Task: estimate the DFT (PBEsol) result for VTi₃O₈ (Cmmm, #65) (biaxial ε_∥ = +1.2%, (100) plane).
Answer: average volume per atom 10.4 A^3/atom

Q: What does AM05 give for D019 Ti3Ga (P63/mmc) (+0.75% uniaxial strain along [11-20])?
A: The E_strain is 0.172 meV/atom and the σ (uniaxial, tension positive) is 0.775 GPa.

Task: estimate the SevenNet-0 (machine-learned potential) result for Al₂Zn₂O₅ (P6₃/mmc, #194).
Answer: formation energy from the elements -2.26 eV/atom

Task: estimate the revPBE+D3 result for hexagonal Rb₃Sb (P6₃/mmc, #194) (-3% uniaxial deformation along [1-100]).
Answer: softest optical mode frequency at q = 0 (negative if unstable) 31.64 cm⁻¹

Q: What does DFT (r2SCAN) give for BiPb (C2/m, #12) (biaxial ε_∥ = +0.8%, (001) plane) (remark: doubtful: it relaxed to a cell whose proportions differ from the given one's by over 8%)?
A: The DOS within ~0.2 eV of E_F is 0.527 states/eV per atom, the E_strain is 0.765 meV/atom and the mean in-plane normal stress in the tension-positive convention is 0.405 GPa.

Q: What does GFN1-xTB (tight binding) give for BN (P-6m2, #187)?
A: The softest optical mode frequency at q = 0 (negative if unstable) is 10.51 cm⁻¹.

Task: estimate the DFT-LDA result for CrKP₂S₇ (C2, #5) (remark: doubtful: it includes the strain energy of another functional's geometry).
Answer: formation energy from the elements -0.65 eV/atom

Q: What does PET-OMAD-S (machine-learned potential) give for NiFe₃P₄ (Pm, #6) (+3% uniaxial deformation along [100])?
A: The E_strain is 8.943 meV/atom and the σ (uniaxial, tension positive) is 8.264 GPa.

Q: What does DFT (r2SCAN) give for EuSrSe2 (P4/mmm)?
A: The DOS within ~0.2 eV of E_F is 0.197 states/eV per atom, the mean carrier speed at the Fermi energy is 1.326 10⁵ m/s, the spin polarisation in the vicinity of the Fermi level is 93.96 % and the maximum spin magnetic moment on a single atom is 6.865 μ_B.

Q: What does DFT (PBE) give for CaCN₂ (R-3m, #166) (-2.4% uniaxial deformation along [11-20])?
A: The c-axis lattice parameter is 14.94 angstrom, the theoretical density is 2.267 g/cm^3, the mean NN distance is 1.543 angstrom, the shortest C nearest-neighbour distance is 1.236 angstrom, the d_max from C to its first coordination shell is 1.236 angstrom and the strain averaged over the two transverse directions is 0.555 %.
Experimentally, unstrained CaCN2 (CsCl2I type, R-3m) has a = 3.67, c = 14.85 Å. Experimentally, unstrained CaCN2 (R-3m) has a density of 2.29 g/cm³ (given as specific gravity).

Q: What does DFT (PBEsol) give for VCoBa₂O₆ (Pmm2, #25)?
A: The DOS within ~0.2 eV of E_F is 0.274 states/eV per atom, the spin polarisation in the vicinity of the Fermi level is -55.33 % and the maximum spin magnetic moment on a single atom is 2.192 μ_B.

Task: estimate the rev-vdW-DF2 result for FeBiO₃ (P4mm, #99) (biaxial ε_∥ = -0.8%, (001) plane).
Answer: average volume per atom 13.0 A^3/atom
Measurements on unstrained FeBiO3 (R3c) find a volume of 12.40 Å³/atom (10 K, diffraction).

Task: estimate the DFT (r2SCAN) result for Bi₃In₅ (I4/mcm, #140).
Answer: DOS within ~0.4 eV of E_F 0.473 states/eV per atom

Q: What does PET-OMAD-S (machine-learned potential) give for Cd2SSe (Cm)?
A: The formation energy from the elements is -0.59 eV/atom.

Task: estimate the DFT (PBE) result for CsRbLi4I6 (C2/m).
Answer: electron band mass 0.32 mₑ

Q: What does PBE+D3(BJ)-ATM give for GaAgSSe (P3m1, #156)?
A: The formation energy from the elements is -0.03 eV/atom.

Task: estimate the HSE06+D3(BJ) result for hexagonal CdSe (remark: doubtful: differences from other cells or methods may come from unequal k-meshes, smearings or other settings).
Answer: calculated minimum direct energy gap 1.626 eV
Experimentally, it has a band gap of 1.7 eV (bulk).

Q: What does DFT (PBE) give for Hf₂N₂S (P6₃/mmc, #194) (biaxial ε_∥ = -4.5%, (0001) plane)?
A: The calculated E_gap is 0.95 eV.

Task: estimate the DFT (PBEsol) result for SnSi3CGe3 (Cm) (-1.5% biaxial strain in the (001) plane).
Answer: average volume per atom 19.3 A^3/atom

Task: estimate the PET-OMat-S (machine-learned potential) result for Ba₂SbTaS₆ (R-3, #148).
Answer: average volume per atom 25.8 A^3/atom

Q: What does DFT (PBEsol) give for Fe3Pt2Ni5 (C2/m)?
A: The net magnetic moment μ is 1.21 μB/atom.

Q: What does DFT-LDA give for PbLiI₃ (Pm-3m, #221)?
A: The calculated E_gap is 1.02 eV.

Q: What does vdW-DF-C09 give for LuAgAs4O12 (P-1) (remark: doubtful)?
A: The directional harmonic mean hole mass ⟨1/m_h*⟩⁻¹ is 2.145 mₑ.

Task: estimate the rev-vdW-DF2 result for SnGeSb2Te5 (R3m).
Answer: formation energy from the elements -0.14 eV/atom

Task: estimate the DFT (r2SCAN) result for BaVI6O18 (P1).
Answer: maximum spin magnetic moment on a single atom 0.990 μ_B

Task: estimate the MACE-MPA-0+D3(BJ) (machine-learned potential) result for Sn₂LaKO₆ (P4/mmm, #123).
Answer: elastic constant C44 74.62 GPa, Poisson's ratio from the Hill-averaged bulk and shear moduli 0.271, longitudinal sound speed in the polycrystalline material 6.598 km/s, S-wave velocity of the polycrystalline material 3.700 km/s and elastic Debye temperature θ_D 514.1 K

Task: estimate the DFT (PBE) result for wolframite-type TaScO₄ (P2/c, #13).
Answer: energy relative to the P-4m2 phase -144.9 meV/atom

Q: What does PET-MAD-S 1.6 (machine-learned potential) give for PtPb2 (P31m) (remark: doubtful: it includes the strain energy of another functional's geometry)?
A: The formation energy from the elements is -0.20 eV/atom.

Q: What does r²SCAN+rVV10 give for LaIrGe3 (I4mm)?
A: The DOS within ~0.2 eV of E_F is 0.270 states/eV per atom.

Task: estimate the PET-OMat-S (machine-learned potential) result for a two-dimensional (2D) nanosheet of CdCl₂.
Answer: softest optical mode frequency at q = 0 (negative if unstable) 115.9 cm⁻¹

Q: What does DFT (PBE) give for rock-salt HfC (Fm-3m, #225) (biaxial ε_∥ = -1.6%, (001) plane)?
A: The theoretical density is 12.93 g/cm^3, the mean NN distance is 2.286 angstrom, the shortest Hf nearest-neighbour distance is 2.286 angstrom, the d_max from Hf to its first coordination shell is 2.340 angstrom and the perpendicular strain ε_⊥ along the (001) normal is 0.698 %.
Experiment gives unstrained HfC (Fm-3m) a density of 12.7 g/cm³ (ceramic, 298 K).

Q: What does PET-OMat-S (machine-learned potential) give for ZnCuS₂ (C2/m, #12)?
A: The softest optical mode frequency at q = 0 (negative if unstable) is -39.53 cm⁻¹.